r2SCAN predicts that a neutral H interstitial in RbMgIrCl6 in P312 (27-atom cell) has a calculated widest band gap in the vicinity of the Fermi level of 1.754 eV and a calculated occupied-unoccupied gap of 0.530 eV. HSE06 gives a neutral Br vacancy in Cs2ZrCl4Br2 in C2/m (36-atom cell) a calculated widest band gap in the vicinity of the Fermi level of 3.723 eV, a calculated occupied-unoccupied gap of 0.715 eV, a net spin magnetic moment per cell of 1 μ_B and a largest single-site spin moment (m_max) of 0.674 μ_B. HSE06 gives a neutral oxygen monovacancy (3-fold site) in MnPt3O6 in Cmmm (supercell size: 30 atoms) (remark: not the ground state; doubtful: the moment doesn't fit the electron count, so bands are partly filled on this k-mesh) a calculated widest band gap in the vicinity of the Fermi level of 0.590 eV, a calculated occupied-unoccupied gap of 0.000 eV, a net spin magnetic moment per cell of 14.5 μ_B and a largest single-site spin moment (m_max) of 4.482 μ_B. HSE06 gives ScMnF5 in C2/c a calculated widest band gap in the vicinity of the Fermi level of 5.551 eV, a calculated occupied-unoccupied gap of 5.551 eV and a largest single-site spin moment (m_max) of 4.383 μ_B. HISS gives substitutional molybdenum on the antimony site (3-fold site) in Sb2AsS2 in C2/m (1/12 substitution) a calculated widest band gap in the vicinity of the Fermi level of 0.809 eV, a calculated occupied-unoccupied gap of 0.809 eV, a net spin magnetic moment per cell of 3 μ_B and a largest single-site spin moment (m_max) of 2.185 μ_B. HSE06 gives Cu substituting for Li in LiYW2O8 in P2/c (1 in 4) a calculated widest band gap in the vicinity of the Fermi level of 2.465 eV and a calculated occupied-unoccupied gap of 2.465 eV. vdW-DF2 gives substitutional arsenic on the sulfur site (next to 4 Bi) in SrBi2S4 in Cmcm (dopant: As, 12.5%) (remark: doubtful) a calculated widest band gap in the vicinity of the Fermi level of 0.356 eV. HSE06 gives NaLa2FeO6 in R-3 a calculated widest band gap in the vicinity of the Fermi level of 2.730 eV, a calculated occupied-unoccupied gap of 2.730 eV and a largest single-site spin moment (m_max) of 2.769 μ_B. Experimentally, HfS3 (P21/m) has a band gap of 2.45 eV (monoclinic P2_1/m, single crystal, UV-VIS absorption). LC-ωPBE predicts that HfS3 in P21/m has a calculated widest band gap in the vicinity of the Fermi level of 6.649 eV and a calculated occupied-unoccupied gap of 6.649 eV. Experimentally, CdSe0.6Te0.4 (hexagonal, P63mc) has a band gap of 1.55 eV (film, optical absorption). N12 predicts that substitutional indium on the cadmium site (site 3 of 3) in Cd5Se3Te2 in I-4m2 (1/15 substitution) has a calculated widest band gap in the vicinity of the Fermi level of 0.314 eV and a calculated occupied-unoccupied gap of 0.000 eV. vdW-DF3-opt2 gives P substituting for Al in 2H-CuAlO2 in P63/mmc (1 in 8) a calculated widest band gap in the vicinity of the Fermi level of 0.955 eV and a calculated occupied-unoccupied gap of 0.955 eV. PBEsol gives Ga2Al2PAs3 in Amm2 a calculated widest band gap in the vicinity of the Fermi level of 1.122 eV and a calculated occupied-unoccupied gap of 1.122 eV. LDA gives a nanosheet of HgPF6Br a calculated widest band gap in the vicinity of the Fermi level of 2.905 eV and a calculated occupied-unoccupied gap of 2.369 eV. HSE06 gives substitutional copper on the cadmium site in CdZnTe2 in R3m (1/7 substitution) a calculated widest band gap in the vicinity of the Fermi level of 1.539 eV and a calculated occupied-unoccupied gap of 0.000 eV. GW (G₀W₀@r²SCAN) predicts that Mg2HgZn2Te5 in Imm2 has a calculated widest band gap in the vicinity of the Fermi level of 1.877 eV and a calculated occupied-unoccupied gap of 1.877 eV. As measured, undoped Mg2SiO4 (forsterite, olivine, Pnma) has a band gap of 8.8 eV (approximate). HSE06 predicts that substitutional arsenic on the magnesium site in Mg2SiO4 in I41/amd (1/8 substitution) (remark: doubtful) has a calculated widest band gap in the vicinity of the Fermi level of 1.704 eV.